DFT results

1. tetragonal ZrTa<sub>2</sub>Fe<sub>3</sub> [P4/mmm], spins alternating (100) planes: hybrid DFT (HSE06) density of states within about 0.4 eV of the Fermi energy 0.561 states/eV per atom, maximum atom-resolved spin moment 3.168 Bohr magnetons, energy relative to the ferromagnetically initialized state 41.96 meV per Fe atom
2. Rb3AuGe4 [Pmmn], on the lattice of Cs3AuGe4: DFT (r2SCAN) computed energy gap 1.07 eV
3. trigonal PtTl<sub>2</sub>F<sub>6</sub> [P-3m1]: N12 median of the energy distribution of optical transitions 6.581 eV
4. tetragonal ZnAc<sub>2</sub>O<sub>4</sub> [I4/mmm], +0.5% biaxial strain in the (001) plane: MACE-MPA-0+D3(BJ) (machine-learned potential) cell volume per atom 14.5 Å3/atom
5. trigonal Ta<sub>2</sub>TiSiC<sub>4</sub> [P3m1], +1% biaxial strain in the (10-10) plane: hybrid DFT (HSE06) cell volume per atom 12.9 Å3/atom
6. tetragonal HoBi<sub>2</sub>O<sub>4</sub>Cl [P4/mmm]: Hartree-Fock maximum atom-resolved spin moment 4.007 Bohr magnetons
7. orthorhombic CsMg<sub>2</sub>Cd<sub>2</sub>As<sub>3</sub> [Pmmm]: v2-sregTM computed E<sub>g</sub>^dir 0.913 eV
8. Fe3Ir3Co8 [Cmmm]: PBEsol+DMFT computed energy gap 0.00 eV
9. orthorhombic Nb<sub>7</sub>C<sub>2</sub>N<sub>5</sub> [Immm], Immm order with 29% unlike pairs: optPBE-vdW computed energy gap 0.00 eV
10. tetragonal FeAlSn [I4mm], +0.75% biaxial strain in the (001) plane: vdW-DF-cx magnetization M 0.33 μB/atom
11. rock-salt LiH: PET-OMat-S (machine-learned potential) longitudinal wave speed c<sub>L</sub> in a polycrystal 10.52 km/s, shear sound speed (polycrystalline) 6.963 km/s, Debye characteristic temperature from elastic data 1135 K [measured: longitudinal speed of sound = 10.15 km/s (polycrystal, 298 K, 7Li isotope, Voigt average of single-crystal constants, ultrasound), transverse speed of sound = 6.83 km/s (polycrystal, 298 K, 7Li isotope, Voigt average of single-crystal constants, ultrasound), Debye temperature = 1190 K (calorimetric, 7Li isotope, low-temperature value)]
12. tetragonal Ni<sub>4</sub>BSi [P4/mmm]: DFT (PBEsol) (remark: without LO-TO splitting) highest optical phonon frequency at Γ 517 cm^-1
13. orthorhombic Y<sub>2</sub>FeC [Immm]: PBEsol+SOC magnetization M 0.20 μB/atom
14. cubic ZnPd<sub>2</sub>In [Fm-3m]: hybrid DFT (HSE06) cell volume per atom 15.9 Å3/atom
15. zircon-type LuAsO<sub>4</sub>: N12 median of the energy distribution of optical transitions 10.14 eV
16. Pb3CdSe4 [P4/mmm], -1% biaxial strain in the (100) plane: DFT (r2SCAN) lattice constant c 11.97 angstrom, mass density 7.862 g/cm^3, ⟨d<sub>NN</sub>⟩ 2.901 angstrom, minimum first-shell coordination distance d<sub>min</sub> of Cd 2.800 angstrom, longest Cd bond length in the first coordination shell 3.044 angstrom, lattice strain perpendicular to the (100) planes 0.792 %
17. Cs4HgP2 [R-3m]: MS2 (remark: doubtful: it includes the strain energy of another functional's geometry) E<sub>form</sub> -0.41 eV per atom
18. TiFe2Si [Fm-3m]: hybrid DFT (HSE06) computed energy gap 1.96 eV [measured: TiFe2Si (full Heusler L2_1, Fm-3m): band gap = 0.4 eV (film, 300 K, optical absorption)]
19. orthorhombic NbCoGe [Pnma], on the lattice of MnCoGe: DFT (r2SCAN) ⟨d<sub>NN</sub>⟩ 2.371 angstrom, mean bond length between the Nb site and its 13 nearest neighbours 2.768 angstrom
20. hexagonal Zr<sub>12</sub>Al<sub>5</sub>InN<sub>6</sub> [P-62m]: PET-OMat-S (machine-learned potential) cell volume per atom 16.8 Å3/atom
21. cubic WSi [P2<sub>1</sub>3]: MACE-MPA-0 (machine-learned potential) E<sub>form</sub> -0.20 eV per atom
22. Ti4W5 [P-3m1]: MS-B86bl cell volume per atom 15.9 Å3/atom
23. Co2Ag [I4/mcm]: EAM (force field) (remark: without LO-TO splitting) highest optical phonon frequency at Γ 296 cm^-1
24. Mg3MnO4 [Cmmm]: PET-OMat-S (machine-learned potential) modulus of rigidity (Hill average) 96.61 GPa, Hill Young's modulus E<sub>H</sub> 236.8 GPa, Poisson's ratio ν<sub>H</sub> in the Hill approximation 0.226, longitudinal wave speed c<sub>L</sub> in a polycrystal 8.326 km/s, shear sound speed (polycrystalline) 4.956 km/s, Debye characteristic temperature from elastic data 755.1 K